First-principles data

## Fr3MnO4 (P21/m)
r2SCAN+U results
calculated smallest valence-to-conduction band separation at the same k-point: 2.29 eV

## FeMnF6 (C2/m, No. 12)
r2SCAN+U results
calculated smallest valence-to-conduction band separation at the same k-point: 1.25 eV

## Cu3Nb2O8 (P-1)
HSE06 results
calculated smallest valence-to-conduction band separation at the same k-point: 3.35 eV
expt.: Cu3Nb2O8 (P-1): band gap = 2.5 eV (film, 145 nm, 295 K, UV-vis absorption edge)

## copper monobromide (Pm-3m, No. 221)
HSE06 results
calculated smallest valence-to-conduction band separation at the same k-point: 2.55 eV
expt.: CuBr (cubic (Td), F-43m): band gap = 3.08 eV (single crystal, direct)

## Al2LiNaTe4 (I4, No. 79)
HSEsol results
calculated smallest valence-to-conduction band separation at the same k-point: 1.97 eV
mass density: 4.42 g/cm^3
energy relative to the most stable decomposition products: 51 meV per atom

## RbCuTiTe3 (P21/m)
HSE06 results
calculated smallest valence-to-conduction band separation at the same k-point: 0.35 eV

## In2AuAgSe4 (Pc, No. 7)
HSE06 results
calculated smallest valence-to-conduction band separation at the same k-point: 1.79 eV

## YCsI3 (P63/mmc, No. 194)
HSE06 results
calculated smallest valence-to-conduction band separation at the same k-point: 0.39 eV